First-principles data

Task: estimate the GGA-PBEsol result for Sc2Hf5ZrN2 (space group Amm2) (-2.25% biaxial strain in the (100) plane, other dimensions held).
Answer: density of states within about 0.2 eV of the Fermi level 0.627 states/eV per atom, energy relative to the unstrained cell 19.63 meV/atom and mean in-plane stress, positive in tension -8.038 GPa

Task: estimate the GGA-PBE result for rhombohedral lanthanum aluminium oxide (+1.6% (0001) biaxial strain, out-of-plane dimension fixed).
Answer: energy relative to the unstrained cell 7.323 meV/atom and mean in-plane stress, positive in tension 6.753 GPa

Q: What does GGA-PBE give for TaW (space group Cmmm)?
A: The volume is 17.0 Å³ per atom.

Task: estimate the GGA-PBEsol result for TaRuCN (space group P3m1).
Answer: formation energy -0.21 eV per atom

Q: What does EAM (force field) give for Cu$_4$PtNi$_2$Al (space group R$\bar{3}$m) (remark: without LO-TO splitting)?
A: The highest zone-center phonon is 309 cm⁻¹.

Task: estimate the GGA-PBE result for CaMn$_2$As$_2$ (space group P$\bar{3}$m1) (biaxially strained by -1% in the (0001) plane).
Answer: lattice constant a 4.117 Å, lattice constant c 7.003 Å, density 4.842 g/cm³, mean distance to the nearest neighbour 2.551 Å, shortest distance from Ca to its first shell of neighbours 3.011 Å and longest distance from Ca to its first shell of neighbours 3.011 Å
As measured, unstrained CaMn2As2 (P-3m1) has a = 4.239, c = 7.027 Å (X-ray diffraction).

Task: estimate the r²SCAN result for GaAlSb$_2$ (space group C2/m) (biaxially strained by +2% in the (001) plane) (remark: doubtful: the k-mesh, or the interpolation on it, may be too coarse).
Answer: density of states within about 0.2 eV of the Fermi level 0.346 states/eV per atom and mean Fermi velocity 9.714 10⁵ m/s

Q: What does PET-MAD-S 1.6 (machine-learned potential) give for HfTi$_7$Si$_8$ (space group Pm) (-2.4% axial strain in the [100] direction)?
A: The volume is 14.9 Å³ per atom.

Q: What does GGA-PBE give for HgS (space group P63mc)?
A: The volume is 27.1 Å³ per atom.
When HgS (F-43m) is measured, the volume is 25.05 Å³/atom (diffraction).

Q: What does GGA-PBE give for Hf$_3$Zr$_3$TiN$_7$ (space group I4mm) (biaxially strained by -2.4% in the (100) plane)?
A: The calculated band gap is 0.00 eV.

Q: What does vdW-DF-cx give for Bi$_2$FeAlO$_6$ (space group R3) (remark: not the ground state; doubtful: it includes the strain energy of another functional's geometry)?
A: The formation energy is -1.88 eV per atom.

Task: estimate the r²SCAN result for RuCoAl$_2$ (space group Fm$\bar{3}$m) (remark: without LO-TO splitting).
Answer: highest zone-center phonon 361 cm⁻¹